At the PET-MAD-S 1.6 (machine-learned potential) level, CsCuCl2 (Cmcm, orthorhombic) shows a lowest q = 0 optical phonon frequency ν_opt (minus sign if imaginary) of -56.26 cm-1.

According to PBEsol, TaWMoP3 (Amm2, orthorhombic) (-1.2% uniaxial strain along [100]) has a volume per atom of 14.6 A^3/atom.

At the MACE-MPA-0 (machine-learned potential) level, CsLiI2 (P-3m1) shows a C11 of 19.88 GPa, a C12 of 8.42 GPa, a C13 of 7.40 GPa, a C33 of 32.34 GPa and a C44 of 5.88 GPa.

In experiments on InSb (F-43m), the volume is 33.85 Å³/atom (diffraction). At the PBE level, wurtzite InSb shows a volume per atom of 36.5 A^3/atom.

According to HSE06@PBE, HfZrSe4 (Pmmn, orthorhombic) has a calculated minimum vertical band gap of 1.147 eV.

According to PET-OMat-S (machine-learned potential), MnCoNi6 (R-3m, rhombohedral) (at 8 GPa) has a volume per atom of 10.6 A^3/atom.

Experiment gives unstrained CaSb2O6 (P-31m) a volume of 13.27 Å³/atom (294 K, diffraction). According to PBEsol, PbSb2O6-type CaSb2O6 (P-31m, trigonal) (+2.4% biaxial strain in the (10-10) plane) has a volume per atom of 13.9 A^3/atom.

At the HSE06 level, CsLiO (Cmcm, orthorhombic) shows a calculated band gap of 2.84 eV.

Measurements on PbF4 (I4/mmm) find a density of 6.7 g/cm³ (293 K) and a = 4.247, c = 8.03 Å (SnF4 type). According to PBE+D3(BJ), PbF4 (I4/mmm) has a mass density of 6.030 g/cm^3, an average nearest-neighbor distance ⟨d_NN⟩ of 2.065 Å, a unit cell dimension a of 4.354 Å and a ⟨d⟩ from the Pb site to its 6 NNs of 2.115 Å.

At the SevenNet-0 (machine-learned potential) level, Ga3Al5N8 (P3m1, trigonal) (P3m1 order with 12% unlike pairs) shows a volume per atom of 11.0 A^3/atom.

According to PBE, Sc4Ir7Co (C2/m, monoclinic) (+1.6% uniaxial strain along [001]) has a density of states N(E) averaged over approximately E_F ± 0.4 eV of 0.857 states/eV per atom.

At the PBE level, Hf2Ti2VN5 (I4/mmm, tetragonal) shows a density of states N(E) averaged over approximately E_F ± 0.2 eV of 0.485 states/eV per atom.

At the optB88-vdW level, elpasolite Cs2NaInCl6 shows a volume per atom of 29.5 A^3/atom.

According to HSE06@PBE, SnF2 (P4_2/mnm, tetragonal) has a calculated minimum vertical band gap of 3.849 eV.

At the PW91 level, W2Ta2S3Se5 (P3m1, trigonal) shows a density of states N(E) averaged over approximately E_F ± 0.4 eV of 0.360 states/eV per atom.

At the r²SCAN+rVV10 level, 3R-NbS2 (R3m) shows a volume per atom of 19.6 A^3/atom.

At the PBE level, ScBN2 (R3m, rhombohedral) (on the lattice of AlBN2) (remark: without LO-TO splitting) shows a top zone-centre optical mode of 1221 cm-1.

Experiment gives TiO2 (I41/amd) a volume of 11.37 Å³/atom (298 K, diffraction). According to Buckingham (force field), anatase (TiO2) has a volume per atom of 11.3 A^3/atom.

At the PBEsol level, TiCo2NiSi2 (Pmc2_1, orthorhombic) (+1.5% uniaxial strain along [100]) shows a maximum first-shell Ti–neighbour separation r_max of 2.708 Å and a mean transverse strain ε_trans of -0.613 %.

At the r²SCAN+rVV10 level, CuAu-ordered GaInSb2 (at 1.5 GPa) (remark: without LO-TO splitting) shows a top zone-centre optical mode of 216 cm-1.

At the r2SCAN level, SiGe (P6_3/mmc, hexagonal) shows a bulk elastic modulus of 81 GPa.

At the PBEsol+D3 level, In3AlP3As (P3m1, trigonal) shows a calculated band gap of 0.53 eV.

At the MACE-MPA-0+D3(BJ) (machine-learned potential) level, YSc2N3 (C2/m, monoclinic) shows a lowest q = 0 optical phonon frequency ν_opt (minus sign if imaginary) of 173.8 cm-1.

At the PBE level, V2STe2 (P3m1) (-3.6% biaxial strain in the (0001) plane, other dimensions held) shows an average in-plane stress (tensile positive) of -9.065 GPa.